{"compound": "BiSbSTe2", "space_group": "R3m", "system": "sheet, 1 layer", "method": "PBE+D3(BJ)+SOC", "remark": "doubtful: it includes the strain energy of another functional's geometry", "ΔHf [eV per atom]": -0.09}
{"compound": "zinc cadmium sulfide ZnCd2S3", "space_group": "Cmc21, orthorhombic", "method": "Stillinger-Weber (force field)", "E_mix (ref. ZnS and CdS, both P63mc) [meV/atom]": 10.25}
{"compound": "W2MoS5Se", "space_group": "Cm", "method": "r2SCAN+D3(BJ)", "calculated minimum direct energy gap [eV]": 1.621}
{"compound": "tantalum tungsten oxide TaWO4", "space_group": "Cmmm, orthorhombic", "system": "(100)-oriented surface, thickness t = 7.0 Å", "method": "GGA-PBEsol", "work function φ [eV]": 5.00}
{"compound": "2H-aluminium nitride", "method": "DFT-LDA", "volume per atom [Å³/atom]": 10.1, "experiment": "volume = 10.43 Å³/atom (diffraction)"}
{"compound": "SnSiC2", "space_group": "R3m, rhombohedral", "system": "(11-20)-oriented surface, thickness t = 10.0 Å", "method": "HSE", "valence band maximum below the vacuum level [eV]": 5.49}
{"compound": "magnesium zinc oxide MgZnO2", "space_group": "P3m1, trigonal", "system": "(11-20)-oriented surface, thickness t = 8.2 Å", "method": "GGA-PBEsol", "valence band maximum below the vacuum level [eV]": 5.76}
{"compound": "yttrium scandium aluminum nitride Y2ScAlN4", "space_group": "R3m, rhombohedral", "system": "(11-20)-oriented surface, thickness t = 4.9 Å", "method": "GGA-PBEsol", "EA [eV]": 2.97}
{"compound": "Ga2AlPAs2", "space_group": "Imm2, orthorhombic", "system": "(010)-oriented surface, thickness t = 17.8 Å", "method": "PBEsol+D3", "γ_surf [J m-2]": 0.85}
{"compound": "GaAl3PAs3", "space_group": "R3m, rhombohedral", "system": "Zn replacing Ga, 1/4 substitution", "method": "SevenNet-l3i5 (machine-learned potential)", "ΔE_sub [eV]": 0.24}
{"compound": "AlIn3P2AsSb", "space_group": "Pm, monoclinic", "system": "Zn replacing In (next to 1 As, 1 P and 2 Sb), x_Zn = 8.33%", "method": "r²SCAN", "lattice parameter a [Å]": 7.267, "lattice parameter b [Å]": 4.186, "lattice parameter c [Å]": 7.411, "average bond length at the dopant site (4 nearest neighbors) [Å]": 2.493, "ΔV_atom/V_atom [%]": -1.976}
{"compound": "InAlPSb", "space_group": "P3m1", "system": "(11-20) surface, 4.3 Å film", "method": "PET-MAD-S 1.6 (machine-learned potential)", "γ_surf [J m-2]": 0.36}
{"compound": "Hf3Si3N8", "space_group": "R3", "system": "Se substituting for N (next to 3 Si), 1 in 16", "method": "GGA-PBE", "calculated largest energy gap near the Fermi level [eV]": 2.218, "calculated energy gap between occupied and unoccupied states [eV]": 0.000}
{"compound": "CuGaTe2", "space_group": "R-3m", "method": "r²SCAN", "calculated energy gap [eV]": 0.00, "experiment": "CuGaTe2 (phase not stated): band gap = 1.23 eV (298 K, direct)"}
{"compound": "Nb2As3P", "space_group": "Cm, monoclinic", "system": "(010)-oriented surface, thickness t = 8.3 Å", "method": "r²SCAN", "γ_surf [J m-2]": 1.71}
{"compound": "zirconium trialuminide", "space_group": "C2/m, monoclinic", "method": "GGA-PBEsol", "average DOS within approximately ±0.4 eV of the Fermi level [states/eV per atom]": 0.272}
{"compound": "Mg3Cd2Be2ZnS8", "space_group": "P2, monoclinic", "method": "GGA-PBE", "me* [mₑ]": 0.24}
{"compound": "LiCoF4", "space_group": "P21/c", "system": "(010) surface, 7.2 Å film", "method": "PBE+U", "remark": "not the ground state; doubtful: it includes the strain energy of another functional's geometry", "γ_surf [J m-2]": 0.63}
{"compound": "cubic boron monoarsenide", "method": "GFN1-xTB (tight binding)", "calculated energy gap [eV]": 1.25, "experiment": "band gap = 1.83 eV (zincblende, single crystal, UV-Vis transmission)"}
{"compound": "germanium(IV) nitride", "space_group": "I-43d, cubic", "system": "neutral interstitial H atom, Ge-rich limit, 28-atom supercell", "method": "PET-OMat-S (machine-learned potential)", "energy of formation [eV]": 0.20}
{"compound": "In5PAs4", "space_group": "R3m", "system": "(11-20) surface, 4.3 Å film", "method": "GGA-PBEsol", "EA [eV]": 3.62}
{"compound": "MnCoGe2", "space_group": "C2/m", "method": "MACE-MPA-0 (machine-learned potential)", "ΔHf [eV per atom]": -0.18}
{"compound": "CdMgCl4", "space_group": "C2/m", "system": "sheet, 1 layer", "method": "PBE0", "EA [eV]": 2.87}
{"compound": "NbSnS3Se", "space_group": "P3m1, trigonal", "method": "PBE+D3(BJ)", "average DOS within approximately ±0.4 eV of the Fermi level [states/eV per atom]": 0.378}
{"compound": "ZrCrCN", "space_group": "P3m1, trigonal", "method": "DFT-LDA", "average DOS within approximately ±0.2 eV of the Fermi level [states/eV per atom]": 0.934, "mean Fermi speed [10⁵ m/s]": 2.107, "maximum spin magnetic moment on a single atom [μ_B]": 0.000}
{"compound": "η2-AlCu", "space_group": "C2/m", "method": "GGA-PBEsol", "average DOS within approximately ±0.2 eV of the Fermi level [states/eV per atom]": 0.215}
{"compound": "β-trisilicon tetranitride", "system": "neutral Si interstitial, Si-rich limit, 28-atom supercell", "method": "MACE-MPA-0 (machine-learned potential)", "energy of formation [eV]": 4.51}
{"compound": "hafnium titanium molybdenum silicide HfTiMo2Si4", "space_group": "C2/m, monoclinic", "system": "(100)-oriented surface, thickness t = 6.3 Å", "method": "r²SCAN", "work function φ [eV]": 3.93}
{"compound": "tantalum niobium tungsten phosphide TaNbWP3", "space_group": "Amm2, orthorhombic", "method": "GGA-PBEsol", "ΔHf [eV per atom]": -0.88}
{"compound": "1T-HfSe2", "space_group": "P-3m1", "system": "N substituting for Se, 1 in 18", "method": "SCAN", "remark": "doubtful: it includes the strain energy of another functional's geometry", "ΔE_sub [eV]": 0.40}
{"compound": "intermetallic CoRh2Ir", "space_group": "Pmm2, orthorhombic", "method": "RPBE", "average DOS within approximately ±0.4 eV of the Fermi level [states/eV per atom]": 1.302, "near-EF spin polarization [%]": -2.42, "maximum spin magnetic moment on a single atom [μ_B]": 1.950}
{"compound": "Sn2Si3", "space_group": "Cm", "method": "GGA-PBEsol", "average DOS within approximately ±0.4 eV of the Fermi level [states/eV per atom]": 0.147}